## LuCrGe2 [Cmcm]
PET-OMat-S (machine-learned potential) results
mean atomic volume: 19.3 Å3/atom

## indium(III) sulfide (In2S3) [R-3m], +1% [1-100] uniaxial strain
PBE+D3(BJ) results
mean atomic volume: 22.2 Å3/atom
experiment: unstrained In2S3 (R-3c): volume = 21.83 Å³/atom (diffraction)

## ordered Sc0.25Ga0.25Al0.5N [Cm]
DFT-LDA results
mean atomic volume: 11.4 Å3/atom

## PtPdGeSi [Pmn21], +2% uniaxial strain along [001]
DFT (PBEsol) results
mean atomic volume: 15.5 Å3/atom

## palladium monosilicide (PdSi) [Pmmn]
MACE-MPA-0 (machine-learned potential) results
mean atomic volume: 14.3 Å3/atom
experiment: PdSi (Pnma): volume = 14.65 Å³/atom (diffraction)

## half-Heusler NbCoSb, +0.8% (001) biaxial strain
DFT (r2SCAN) results
mean atomic volume: 17.6 Å3/atom

## CuAl7 [C2/m]
EAM (force field) results
mean atomic volume: 14.8 Å3/atom

## Li2PdH4 [I4/mmm]
DFT (r2SCAN) results
mean atomic volume: 9.5 Å3/atom

## ordered In0.5Al0.5P [P-4m2]
PET-OMAD-S (machine-learned potential) results
mean atomic volume: 22.8 Å3/atom

## W2VGeSi5 [Cm]
MACE-MPA-0 (machine-learned potential) results
mean atomic volume: 13.5 Å3/atom

## ordered Si0.5Ge0.5 [Imm2]
DFT (PBEsol) results
mean atomic volume: 21.3 Å3/atom

## Au2CuSn3 [P63/mmc], -2.25% (0001) biaxial strain
PET-MAD-S 1.6 (machine-learned potential) results
mean atomic volume: 21.0 Å3/atom

## NbW2Mo [Pm], at 6 gigapascals
MACE-MPA-0 (machine-learned potential) results
mean atomic volume: 16.1 Å3/atom

## ordered MnS0.5Te0.5 [Pm], -0.75% [100] uniaxial strain
DFT (PBE) results
mean atomic volume: 25.3 Å3/atom

## ordered In0.5Ga0.5N [P3m1]
LAK results
mean atomic volume: 13.9 Å3/atom

## In2PAs [P-4m2]
DFT (PBE) results
mean atomic volume: 28.2 Å3/atom